Q: What does DFT (PBEsol) give for the (21-30) surface of Cu2ZrSn (space group P6_3/mmc)?
A: The specific surface energy is 1.60 J/m2.

Q: What does r2SCAN meta-GGA give for RhZn16Sn15As24N8 (space group P1)?
A: The V/N is 21.4 Å³/atom.

Q: What does r2SCANh give for NbGe32Si31 (space group P-43m)?
A: The crystal density is 3.98 g cm⁻³ and the formation energy with respect to competing phases is 80 meV per atom.

Q: What does r2SCAN meta-GGA give for ScZrMnNi3 (space group R3m)?
A: The shear elastic modulus is 77 GPa and the Young's modulus E is 195 GPa.

Q: What does HSE06 hybrid DFT give for ordered Hg0.75Cd0.25Se (space group Pmn2_1)?
A: The calculated direct gap Eg^dir is 0.29 eV.

Task: estimate the r2SCAN+rVV10 result for Lu5In3 (space group P6_3/mcm).
Answer: crystal density 9.58 g cm⁻³, formation energy with respect to competing phases 10 meV per atom, energy of cohesion 4.31 eV/atom and N(EF) 1.02 per eV per atom

Task: estimate the r2SCAN+rVV10 result for SrBi5O9 (space group P1).
Answer: E_exf per unit area 31.3 meV/Å^2 and exfoliation energy per unit area without the van der Waals term 12.76 meV/Å^2

Task: estimate the r2SCAN meta-GGA result for CaInCrSe4 (space group Imma).
Answer: max. atomic moment 2.97 Bohr magnetons, saturation magnetization 0.00 T and magnetic energy difference ΔE = E_other − EFM (lowest-energy other order) -6 meV per magnetic atom

Q: What does r2SCAN meta-GGA give for SmCu2Ga2 (space group P4/nmm) (remark: 4f moments left out)?
A: The net spin moment is 0.00 μB per atom.

Q: What does r2SCAN meta-GGA give for PrYO3 (space group Pnma)?
A: The shear elastic modulus is 66 GPa and the Young's modulus E is 172 GPa.

Task: estimate the r2SCAN meta-GGA result for the (10-11) surface of α-B (space group R-3m) (remark: may be polar).
Answer: specific surface energy 2.39 J/m2

Task: estimate the r2SCAN+rVV10 result for Ga4Sb2S9 (space group P2_1/m).
Answer: crystal density 4.15 g cm⁻³, formation energy with respect to competing phases 58 meV per atom and energy of cohesion 3.62 eV/atom

Q: What does r2SCAN meta-GGA give for Nb2AlC MAX phase (space group P63/mmc)?
A: The enthalpy of formation is -0.60 eV/atom.

Task: estimate the HSE06 hybrid DFT result for Ca3MoO6 (space group R-3).
Answer: calculated direct gap Eg^dir 4.03 eV and calculated band gap with SOC 4.02 eV

Q: What does r2SCAN+rVV10 give for a neutral Ag vacancy in MgAg2Zn (space group Fm-3m) (Ag-rich)?
A: The defect formation energy is 0.24 eV.

Task: estimate the r2SCAN meta-GGA result for Mg2InSbO6 (space group R3).
Answer: V/N 11.2 Å³/atom

Q: What does a hybrid's calculation of manganese's light (HSE06 ΔSCF on r2SCAN+U's structure, scaled to measurement) give for SrZnB2O5 (space group C2)?
A: The emission energy Eem of Mn²⁺ is 1.417 eV.

Q: What does r2SCAN+rVV10 give for Mg3TeSe2 (space group P-3m1)?
A: The net spin moment is 0.00 μB per atom.

Q: What does DFT (PBEsol) give for Fe2P-type Pd2Si?
A: The bulk modulus K is 204 GPa.

Q: What does r2SCAN+rVV10 give for Y(NO3)3 (space group P2_1/c)?
A: The V/N is 12.2 Å³/atom.

Task: estimate the HSE06 hybrid DFT result for CuHgAuSnTe3S (space group Cm).
Answer: calculated direct gap Eg^dir 0.47 eV

Q: What does the study of doping limits (r2SCAN+rVV10, against HSE06's band edges) give for Sn2Sb2Te5 (space group P-3m1)?
A: The n-type dopability limit below the conduction-band minimum (CBM) is 0.50 eV, the p-type pinning level E_pin − E_VBM is -0.27 eV and the lower of the n-type and p-type doping limits is -0.27 eV.

Task: estimate the a hydrogen-like model (on r2SCAN+rVV10's band mass) result for a silver interstitial defect (Ag_i) in ordered InAs0.5P0.5 (space group P-4m2) (remark: a hydrogen-like estimate).
Answer: donor ionisation energy (EC − ED) 0.00 eV and min(ET − EV, EC − ET) for the deepest defect level 0.00 eV

Q: What does r2SCAN meta-GGA give for the (3 1 -1) surface of V2Cr2C3 (space group C2/m)?
A: The workfunction is 4.38 eV.

Task: estimate the r2SCAN meta-GGA result for the (2 0 -1) surface of Hg8Cd7TiO16 (space group C2/m) (remark: may be polar).
Answer: specific surface energy 0.50 J/m2

Q: What does HSE06 hybrid DFT give for Na2ZrN2 (space group P-3m1)?
A: The calculated VBM–CBM gap is 0.00 eV.

Task: estimate the RPBE result for the (1 0 1) surface of Fe2NiB (space group Pnma).
Answer: RPBE adsorption energy of H -0.70 eV, RPBE adsorption energy of S -2.30 eV and DFT-RPBE ΔΔE_ads(H − S) 1.60 eV

Q: What does DD-r2SCANH with spin-orbit coupling give for ThTaN3 (space group Pnma)?
A: The offset of the lowest direct gap above the band gap computed with DD-r²SCANH is 0.00 eV.

Q: What does the study of adsorption in HSE06+D4 (starting from r2SCAN's structures) give for the (10-14) surface of CaHfAs2 (space group R-3m)?
A: The hydrogen adsorption energy E_ads at the HSE06-D4 level is 0.58 eV, the sulfur adsorption energy E_ads at the HSE06-D4 level is -0.63 eV and the E_ads(H) − E_ads(S) (HSE06+D4) is 1.20 eV.

Task: estimate the r2SCAN meta-GGA result for Mg3NpN4 (space group P2/c).
Answer: V/N 11.4 Å³/atom

Task: estimate the r2SCAN+rVV10 result for the (112) surface of (XeF2)8(PF5)(IF5)7 (space group I4).
Answer: specific surface energy 0.17 J/m2

Q: What does r2SCAN meta-GGA give for B20-type MnGe?
A: The stabilisation of the most favourable collinear or non-collinear magnetic structure with respect to FM is 19 meV per magnetic atom.